First-principles data

## GaAl3N2As2 in Cm, -1.5% biaxial strain in the (010) plane, other dimensions held
AM05 results
calculated band-gap energy: 0.00 eV

## PdCuAuIn in Pmmm, P = 4.5 GPa
SCAN+rVV10 results
D(E) averaged from about 0.2 eV below to about 0.2 eV above EF: 0.348 states/eV per atom
mean Fermi speed: 7.956 10⁵ m/s

## Rb2Li2ZrSe4 in C222
PBEsol results
aggregate shear-wave velocity VS: 1.611 km/s
Debye characteristic temperature from elastic data: 173.1 K

## Hf3ZrS8 in R-3m, uniaxially strained by +3.6% along [1-100], zero transverse strain
SCAN0 results
calculated min. direct gap: 2.818 eV

## MnTe2 in P-3m1
r2SCAN+rVV10 results
formation energy: -0.41 eV atom⁻¹
expt.: MnTe2 (Pa-3): formation enthalpy = -30 kcal/mol (298 K)

## hexagonal WC in P-6m2, [11-20] axis strained uniaxially by +1.5%
SOGGA results
D(E) averaged from about 0.2 eV below to about 0.2 eV above EF: 0.146 states/eV per atom
strain-induced change in total energy: 4.129 meV/atom
σ_uniaxial (tensile > 0): 8.739 GPa

## RbNa2Au3BiP in R3m
HSE06 results
calculated band-gap energy: 0.88 eV

## Ge3Si3N8 in R3
PBEsol results
calculated band-gap energy: 3.05 eV

## CdSnCl6 in R-3
mBEEF results
effective mass of electrons: 0.57 mₑ

## Hf10Si6C in P-31m
PBEsol results
formation energy: -0.88 eV atom⁻¹

## LaPtSi2 in Cmcm
rev-vdW-DF2 results
D(E) averaged from about 0.2 eV below to about 0.2 eV above EF: 0.450 states/eV per atom

## MgGeTe2 in P4/mmm
vdW-DF-cx results
formation energy: -0.52 eV atom⁻¹

## LuInSn2 in P4/nmm
HSEsol results
D(E) averaged from about 0.2 eV below to about 0.2 eV above EF: 0.355 states/eV per atom

## BeCu2GeTe4 in I-4
ωB97X results
calculated min. direct gap: 5.154 eV

## Ca2MgAg4In3 in P-4m2
LDA results
remark: without LO-TO splitting
highest optical phonon frequency at Γ: 248 1/cm

## TiPdZn6 in C2/m
r2SCAN results
volumetric mass density: 7.873 g/cm³
average nearest-neighbor distance: 2.627 angstrom
a-axis length: 8.721 angstrom
unit cell dimension b: 4.001 angstrom
c-axis lattice parameter: 7.250 angstrom
conventional unit cell angle β: 114.3 °

## TiGa4 in Im-3m
r2SCAN results
formation energy: 0.00 eV atom⁻¹

## C12H10Cl2HgN2O4 in P-1, at 2 GPa
HSE12 results
calculated min. direct gap: 3.542 eV

## Ag2HfS2Se in C2/m
PBEsol results
hole effective mass mh* harmonically averaged over directions: 0.552 mₑ

## Sn2ZnO3 in P21/m
r2SCAN+rVV10 results
volume: 17.2 Å³ per atom

## La4PSe3 in I4/mmm
PBEsol results
formation energy: -1.95 eV atom⁻¹

## Ba2Pt4GeSb3 in P-4m2, +2.4% biaxial strain in (110), no Poisson relaxation
r2SCAN results
calculated band-gap energy: 0.00 eV

## In7NAs6 in R3m
r2SCAN results
a-axis length: 4.218 angstrom
c-axis lattice parameter: 72.40 angstrom
volumetric mass density: 5.659 g/cm³
average nearest-neighbor distance: 2.539 angstrom

## Mo3AlC2 in P6_3/mmc
PBEsol results
bulk modulus B0: 231 GPa

## NbF5 in P4/n, P = 1.5 GPa
rev-vdW-DF2 results
volume: 13.0 Å³ per atom
expt.: NbF5 (C2/m) at ambient pressure: volume = 14.72 Å³/atom (diffraction)

## CsNa2P in Fm-3m
LDA results
effective mass of electrons: 0.30 mₑ

## C10H6N4O4 in Fmmm
HISS results
calculated band-gap energy: 3.43 eV

## Sc2MnNi in P4/mmm
HSE06 results
remark: doubtful
volume: 18.4 Å³ per atom

## CdS in P3m1, at the lattice parameters of HgS
HISS+SOC results
calculated band-gap energy: 2.52 eV
expt.: unstrained CdS (P63mc): band gap = 2.42 eV (bulk)

## Ba2MnP2O8 in C2/m, +1.6% biaxial strain in (001), no Poisson relaxation
GAM results
largest on-site spin moment: 4.548 μB

## Al3GaNPAs2 in Cm
PBEsol results
onset of the high-absorption region (α ≥ 10/μm): 2.279 eV
reflectance at 589 nm: 34.18 %
index of refraction at 589 nm: 3.786
imaginary part of the refractive index at 589 nm: 0.321
index of refraction at 193 nm: 1.628
imaginary part of the refractive index at 193 nm: 2.754

## Al2SnO5 in Pnnm
r2SCAN results
hole effective mass mh* harmonically averaged over directions: 2.363 mₑ